Calculated properties

In the lab, EuBa2SbO6 (Fm-3m) shows a volume of 15.29 Å³/atom (diffraction). r2SCAN gives EuBa2SbO6 (R-3) a volume of 15.4 Å³/atom.
r2SCAN+rVV10 predicts that Ti2Na2TeO8 (C2/m) has a shear modulus of 30 GPa and a Young's modulus of 80 GPa.
r2SCAN gives NiLi2H6 (P-3m1) a magnetic moment of 0.00 μB/atom.
HSE06 predicts that B4CS4 (I-4) has a calculated band gap of 2.80 eV.
r2SCAN predicts that KRbCsTe3 (Amm2) has a density of 3.64 g/cm³, an energy above competing phases of 10 meV/atom and a cohesive energy of 2.55 eV/atom.
PBEsol predicts that Mn2MoGa (Fm-3m) has a largest atomic moment of 0.60 μB, a magnetisation of 0.23 T, a size of the spin polarisation at Fermi level of 80 % and a lead of parallel spins over the best other order of 20 meV per magnetic atom.
Experimentally, AgInTe2 (I-42d) has a volume of 33.02 Å³/atom (diffraction). r2SCAN+rVV10 gives silver indium telluride (Pmc21) a volume of 33.4 Å³/atom.
r2SCAN gives Co16Ti6Si7 (R-3m) (remark: the magnetic order is undecided) a magnetic moment of 0.65 μB/atom.